Computed values

We ran GGA-PBEsol on Sr2PdO3 (Immm) ([001] axis strained uniaxially by +2%) (remark: without LO-TO splitting) and found that its highest zone-center phonon is 658 cm-1. We ran GGA-PBE on Cs6ZnSnTe6 (Cm) and found that its volume is 50.5 Å³/atom. We ran GGA-PBE on Li4AuInGe2 (R-3m) and found that its formation energy is -0.32 eV/atom. When BC2P (P222_1) (uniaxial [100] strain of -3.6%, laterally clamped) is calculated with GGA-PBE, the mean distance to the nearest neighbour is 1.690 Å, the shortest distance from C to its first shell of neighbours is 1.637 Å and the longest distance from C to its first shell of neighbours is 1.823 Å. Experimentally, unstrained NbO (Pm-3m) has a volume of 12.44 Å³/atom (diffraction). When NbO (Pm-3m) (+2% biaxial strain in the (001) plane) is calculated with GGA-PBE, the volume is 13.3 Å³/atom. When NbWHf2O8 (Immm) is calculated with GGA-PBEsol, the density is 8.810 g/cm³, the mean distance to the nearest neighbour is 2.026 Å, the lattice constant a is 6.120 Å, the lattice constant b is 6.775 Å, the lattice constant c is 6.924 Å and the mean distance from the Hf site to its 6 nearest neighbours is 2.067 Å. We ran GGA-PBE on Sc2InN3 (I4/mmm) ([001] axis strained uniaxially by -2.25%) (remark: without LO-TO splitting) and found that its highest zone-center phonon is 588 cm-1. Measurements on SrTiO3 (cubic perovskite, Pm-3m) find a highest zone-centre phonon of 546.1 cm⁻¹ (single crystal, 300 K, FTIR reflectivity). When SrTiO3 (strontium titanate) (R3m) is calculated with GGA-PBEsol (remark: without LO-TO splitting), the highest zone-center phonon is 544 cm-1. We ran PBE+U on Sr2GdReO6 (Fm-3m) and found that its magnetic moment is 0.90 μB/atom. When CrCo3 (R-3m) is calculated with r²SCAN, the magnetic moment is 1.27 μB/atom. We ran PET-OMat-S (machine-learned potential) on ScAl2B2N5 (R3m) and found that its lowest optical phonon at the zone centre (negative if imaginary) is -25.45 cm⁻¹. When SnGeSi2O8 (Cmm2) is calculated with rigid-ion Morse (force field), the volume is 9.5 Å³/atom.